paraelectric lithium niobate [#167]
functional: MACE-MPA-0 (machine-learned potential)
E_form: -2.61 eV per atom
observed: LiNbO3 (hexagonal, R3c): formation enthalpy = -1365.2 kJ/mol, or -2.8299 eV/atom (298 K)

lithium zinc oxide LiZn2O3 [#15]
functional: MACE-MPA-0 (machine-learned potential)
volume: 9.6 Å^3/atom

ordered In0.5Ga0.5Te0.5Se0.5 [#46], -1% axial strain in the [100] direction
functional: PBEsol
volume: 26.5 Å^3/atom

In3Al3AsSb5 [#25], under biaxial strain of +2% in the (001) plane, other dimensions fixed
functional: r2SCAN
⟨dNN⟩: 2.717 angstrom
shortest Sb–neighbor distance in the first coordination shell: 2.710 angstrom
longest Sb–neighbour distance in the first coordination sphere: 2.843 angstrom

Ni4ZnAl3 intermetallic [#123]
functional: PBE
density of states within about 0.2 eV of the Fermi energy: 0.475 states/eV per atom

SrCeO3 [P3m1]
functional: PBEsol
computed E_gap: 1.91 eV

iridium manganese cobalt silicide IrMnCoSi [#216]
functional: vdW-DF-cx
remark: doubtful
density of states within about 0.2 eV of the Fermi energy: 0.259 states/eV per atom
spin polarization ratio near the Fermi energy: 92.60 %

ordered Mg0.25Zn0.75O [#25], -0.8% axial strain in the [100] direction
functional: PBEsol
conduction-band effective mass: 0.21 m_0

Ba2SrTi3O9 [Amm2]
functional: PBE0
computed E_gap: 4.24 eV

KNaGeF6 [#216]
functional: PET-MAD-S 1.6+D3(BJ) (machine-learned potential)
remark: without LO-TO splitting
highest-frequency Γ mode without LO–TO splitting: 627 cm-1

BiPFe2O6 [#160], ferromagnetic
functional: LDA
remark: doubtful: it includes the strain energy of another functional's geometry
E_form: -1.49 eV per atom

yttrium tantalate [#4], sheared by +2.25% between the [001] and [010] axes
functional: PBE0@PBE
computed smallest valence-to-conduction band gap at the same k-point: 5.940 eV
observed: unstrained YTaO4 (C2/c): band gap = 5.0 eV (transmittance)

potassium cobalt hafnium fluoride KCoHf2F11 [#12]
functional: PBE+U
cell parameter a: 9.385 angstrom
length of lattice vector b: 7.043 angstrom
cell length c: 7.744 angstrom
conventional unit cell angle β: 114.7 deg

Zn2SeTe [R3m]
functional: PBEsol
wavenumber of the lowest-lying optical phonon at the Brillouin zone centre (negative if imaginary): 45.76 cm-1

ordered Sn0.25Si0.75 [#115]
functional: GFN1-xTB (tight binding)
volume: 24.1 Å^3/atom

HgBa2Ca2Mn3O8 [P4/mmm]
functional: PBEsol
volume: 14.9 Å^3/atom

NbSi7C8 [#156]
functional: SevenNet-l3i5 (machine-learned potential)
remark: without LO-TO splitting
highest-frequency Γ mode without LO–TO splitting: 883 cm-1

tungstenite (tungsten disulfide) [#194]
functional: GFN1-xTB (tight binding)
remark: doubtful: it relaxed to a cell whose proportions differ from the given one's by over 8%
volume: 17.1 Å^3/atom
observed: volume = 17.68 Å³/atom (diffraction)

rutile TiO2 [P42/mnm], +0.75% biaxial strain in the (001) plane
functional: GFN1-xTB (tight binding)
volume: 9.4 Å^3/atom
observed: unstrained TiO2 (P42/mnm): volume = 10.41 Å³/atom (diffraction)

HfSi6C7 [#160]
functional: r2SCAN
computed E_gap: 1.23 eV

In2Al2S5O [C2], -2% uniaxial strain along [100]
functional: r2SCAN
volume: 17.8 Å^3/atom

SnC2O6 [#21]
functional: SCAN
computed smallest valence-to-conduction band gap at the same k-point: 2.621 eV

HfZrSe2Te2 [P-3m1], +3% biaxial strain in the (0001) plane, other dimensions held
functional: rSCAN
density of states within about 0.2 eV of the Fermi energy: 0.192 states/eV per atom

ordered Sc0.6In0.4N [#12]
functional: MACE-MPA-0 (machine-learned potential)
Voigt–Reuss–Hill shear modulus: 110.6 GPa
E_Hill: 273.3 GPa